Calculated properties

| formula | symmetry | case | method | remark | result | measured |
|---|---|---|---|---|---|---|
| W₃IrPt₂ | P4/mmm | - | PET-OMat-S (machine-learned potential) | - | volume per atom 15.5 A^3/atom | - |
| AlAsO4 | F-43m | - | PBEsol+U | - | VRH Poisson's ratio 0.366; polycrystalline P-wave velocity 8.056 km s⁻¹; vt (polycrystal) 3.698 km s⁻¹; elastic Debye temperature θD 456.4 K | - |
| Cr₃Al | Fm3̄m | constrained to the Co₃Al lattice | r²SCAN | doubtful | ⟨dNN⟩ 2.449 Å; average of the 8 shortest interatomic distances from the Cr site 2.449 Å | - |
| OII-hafnium dioxide | - | +1.2% biaxial strain parallel to (001) | evGW0@r2SCAN | - | calculated direct band gap 5.005 eV | unstrained HfO2 (monoclinic, P21/c): smallest direct gap 5.61 eV (powder, 300 K, diffuse reflectance) |
| Li4HfPtO6 | C2 | - | QSGW | - | calculated bandgap 5.32 eV | - |
| Ba₂SrIn₂O₆ | C2/m | - | r²SCAN | - | lowest optical phonon frequency at Γ (imaginary shown as negative) -90.91 cm⁻¹ | - |
| BaCa₂LaCu | P4/mmm | - | GGA-PBEsol | without LO-TO splitting | highest phonon wavenumber at q = 0 (without LO–TO splitting) 194 cm⁻¹ | - |
| MnFe3 | Pm-3n | - | MEAM (force field) | - | incompressibility 148 GPa | - |
| inverse perovskite Ca₃SnO | - | - | B1WC | - | calculated bandgap 0.58 eV | - |
| CuCd₂GaO₄ | I4̄2m | - | MACE-MPA-0 (machine-learned potential) | - | formation energy from the elements -1.25 eV atom⁻¹ | - |
| SiGe4C | I-4m2 | at 3 GPa | HISS | - | lowest optical phonon frequency at Γ (imaginary shown as negative) 95.83 cm⁻¹ | - |
| Pt2AgAu | P2/m | +1% biaxial strain in the (001) plane | r2SCAN+SOC | - | D(E) averaged from about 0.2 eV below to about 0.2 eV above EF 0.489 states/eV per atom; mean magnitude of the group velocity on the Fermi surface 5.754 10⁵ m/s; ΔE vs. the undeformed cell 3.201 meV atom⁻¹; avg. in-plane stress (+ = tension) 3.002 GPa | - |
| TiRh₂ | P6₃/mmc | - | GGA-PBEsol | - | ρ0 × λ (∥ c) 7.783 10⁻¹⁶ Ω m² | - |
| Au₃TaSeTe₃ | R3m | - | GGA-PBEsol | - | reciprocal of the direction-averaged inverse hole effective mass 0.273 m₀; polycrystalline shear modulus in the Voigt-Reuss-Hill approximation 17.64 GPa; aggregate Young's modulus Y (VRH) 44.73 GPa; elastic stiffness coefficient c11 54.38 GPa; elastic stiffness coefficient c12 20.96 GPa | - |
| V3Mn2Co | P4/mmm | - | LDA | - | magnetization M 0.24 μB per atom | - |
| CuAu₂Zn | P4mm | - | LDA | doubtful: it includes the strain energy of another functional's geometry | formation energy from the elements -0.10 eV atom⁻¹ | - |
| TlInZnSiTe₄ | I222 | - | SCAN | doubtful: it includes the strain energy of another functional's geometry | formation energy from the elements -0.24 eV atom⁻¹ | - |
| CaTiIr₂ | P4/mmm | - | GGA-PBEsol | - | volume per atom 16.7 A^3/atom | - |
| kesterite copper zinc tin sulfide | - | +2% uniaxial strain parallel to [001] | HSE | - | lowest optical phonon frequency at Γ (imaginary shown as negative) 75.91 cm⁻¹ | - |
| Ba₂Ag₂SeTeF₂ | P4mm | +1.5% biaxial strain parallel to (100) | PBEsol+D3(BJ) | - | ΔE vs. the undeformed cell 2.697 meV atom⁻¹; avg. in-plane stress (+ = tension) 1.464 GPa | - |
| Sc3As2Bi | P-3m1 | - | GGA-PBEsol | - | formation energy from the elements -1.18 eV atom⁻¹ | - |
| LaRh₂In₂B | P4/mmm | - | GGA-PBEsol | without LO-TO splitting | highest phonon wavenumber at q = 0 (without LO–TO splitting) 455 cm⁻¹ | - |
| MgPb4S5 | R3m | - | r2SCAN+rVV10 | - | reciprocal of the direction-averaged inverse hole effective mass 0.935 m₀ | - |
| Ti₃CoRh₂ | P4/mmm | - | rev-vdW-DF2+SOC | - | magnetization M 0.09 μB per atom | - |